First-principles data

DFT-r2SCAN run on Au5ZnSn (space group P4/mmm, no. 123) finished: average interband contribution to Im(ε) in the 800–2500 nm range = 45
r²SCAN+rVV10 run on PuC10O2N2H10Cl4 (space group P-1) finished: formation energy relative to the convex hull = 239 meV per atom, cohesive energy = 4.85 eV per atom, density = 2.65 g/cm3, energy of formation including the spin-orbit interaction = -0.555 eV per atom
r²SCAN+rVV10 run on C14H14CuN8O12 (space group P-1, no. 2) finished: hole effective mass at 22 degrees from the crystallographic a direction = 39 m₀, hole mass 22° off the (010) normal = 50 m₀
DFT-r2SCAN run on Y2HfO5 (space group Pnma, no. 62) finished: effective electron mass in the b direction = 0.67 m₀, electron effective mass along a = 0.69 m₀, electron effective mass along c = 1.5 m₀
DFT-r2SCAN run on Ti5Pd5Pt2 (space group C2/m, no. 12) finished: reflectivity (450 nm) = 54 %, reflectivity (550 nm) = 53 %, reflectivity (633 nm) = 54 %, reflectivity (650 nm) = 53 %
DFT-r2SCAN run on FeRh2Pt9 (space group P4/mmm) finished: average QTAIM atomic volume of Fe = 9.3 Å3, average QTAIM atomic volume of Rh = 13.5 Å3, average QTAIM atomic volume of Pt = 15.7 Å3
r²SCAN+U run on TlSrNpBr6 (space group P-31c, no. 163) finished: magnitude of the Np spin magnetic moment with spin-orbit coupling = 3.65 μ_B, net μ_spin (SOC) = 3.88 μB per formula unit
DFT-r2SCAN run on FeNiRh2 (space group P4/mmm, no. 123) finished: density of states at the Fermi energy = 0.95 per eV per atom
DFT-r2SCAN run on Mg8PtCu2 (space group C2/m, no. 12) finished: formation energy = -0.2 eV per atom
DFT-r2SCAN run on YSn2 (space group Cmmm, no. 65) finished: nearest-neighbour spacing d(Sn–Sn) = 2.97 Å, first-neighbor distance r(Y–Sn) = 3.19 Å
DFT-r2SCAN run on Cs2Cu3SnF12 (space group R-3m) finished: m_h* (ab plane) = 9.5 m₀, hole effective mass along [001] = 3.8 m₀
r²SCAN+rVV10 run on AlSb3Se6 (space group P21/m) finished: electric field gradient V_zz at Al = 2.38 ×10²¹ V/m², η_Q(Al) = 0.57, absolute value of eQV_zz/h at the aluminum nucleus = 8.45 MHz, highest zero-field quadrupole resonance frequency of the Al nuclei = 2.40 MHz
DFT-r2SCAN run on ZrPdIn (space group P63/mmc, no. 194) finished: unscreened Drude plasma energy = 5.01 eV, smallest eigenvalue of the unscreened plasma frequency tensor = 3.00 eV, lowest-energy plasmon = 12.85 eV, plasmonic quality factor −ε_1/ε_2 at 633 nm = 0.16, solar absorptance of an opaque sample = 41 %, daylight transmittance of a 10 nm film = 26 %
r²SCAN+U run on ZnCoAs2O7 (space group P21/c) finished: cell volume per atom = 12 Å3/atom
DFT-r2SCAN run on ScFe2B6 (space group Immm, no. 71) finished: electric field gradient V_zz at Sc = 2.07 ×10²¹ V/m², η_Q(Sc) = 0.96, absolute value of eQV_zz/h at the scandium nucleus = 11.0 MHz, highest zero-field quadrupole resonance frequency of the Sc nuclei = 2.12 MHz, electric field gradient V_zz at Fe = -4.80 ×10²¹ V/m², η_Q(Fe) = 0.48
DFT-HSE06 run on lanthanum trifluoride (space group P63/mmc, no. 194) finished: calculated minimum direct band gap = 9.48 eV, calculated band-gap energy (incl. SOC) = 9.37 eV [lab value: LaF3 (P-3c1): band gap 9.7 eV, optical gap 10.1 eV (295 K, synchrotron VUV absorption edge)]